DFT results

monoclinic Ca4AgPd3Zn2 (C2); HSE; enthalpy of formation -0.6 eV per atom
trigonal Cu5Al3 (P3m1); GGA-PBEsol; minimum optical phonon frequency ω_min at the Γ point (imaginary modes negative) 49.31 cm⁻¹
TiPtAl2 (P4/mmm); TPSS; enthalpy of formation -0.7 eV per atom
rhombohedral BaTl2Se2O8 (R-3m), [0001]–[11-20] shear strain: +5.4%; GGA-PBEsol; strain-induced change in total energy 1.843 meV per atom; shear component of the stress tensor 0.640 GPa
orthorhombic Ce2FeGe4 (Amm2), -2% axial strain in the [100] direction; r²SCAN; D(E) averaged from about 0.2 eV below to about 0.2 eV above E_F 1.067 states/eV per atom; spin polarization around the Fermi energy 32.99 %; maximum site-projected spin moment 1.756 Bohr magnetons
Cu4Ni (I4/mmm); PET-OMat-S (machine-learned potential); stiffness matrix element C44 90.95 GPa; Poisson's ratio (Hill) 0.336; isotropic aggregate V_P 5.068 km/s; aggregate shear-wave velocity V_S 2.521 km/s; Θ_D (elastic) 372.8 K
LaAuCuGa2 (P4/nmm); r²SCAN; mean atomic volume 19 A^3/atom
trigonal SnPt2SSe5 (P3m1); r2SCAN+D3(BJ); mean atomic volume 22 A^3/atom
trigonal PbSbAsO6 (P312); GGA-PBEsol; stiffness matrix element C13 63.51 GPa; stiffness matrix element C33 120.3 GPa; stiffness matrix element C44 42.81 GPa; Poisson's ratio (Hill) 0.304; isotropic aggregate V_P 5.172 km/s; aggregate shear-wave velocity V_S 2.743 km/s
V2RhPt (P4/mmm); GGA-PBEsol; Θ_D (elastic) 457.3 K
rhombohedral CdH12TeO9 (R3); HSE; conduction-band effective mass 1.16 m₀
MoSeTe, sheet; Stillinger-Weber (force field); in-plane ⟨Y_2D⟩ 88.76 N/m
triclinic C14H6Mn2O6 (P-1), at 1.5 gigapascals; PET-OMAD-S+D3(BJ) (machine-learned potential); mean atomic volume 10 A^3/atom [experiment: C14H6Mn2O6 (P-1) at ambient pressure: volume = 12.14 Å³/atom (150 K, diffraction)]
tetragonal Sc5Pt4Si (P4/mmm); r²SCAN; mass density 9.608 g/cm3; ⟨d_NN⟩ 2.836 Å; a 3.308 Å; c-axis lattice parameter 16.32 Å; mean distance between the silicon site and the 8 closest atoms 2.848 Å
CrMn2Pt (Fm-3m); HSE; calculated E_gap 0.0 eV
trigonal V2Pt3S4Se6 (P3m1), (0001) in-plane biaxial strain of +1.5%, no out-of-plane cell relaxation; rev-vdW-DF2; magnetization M 0.2 Bohr magnetons per atom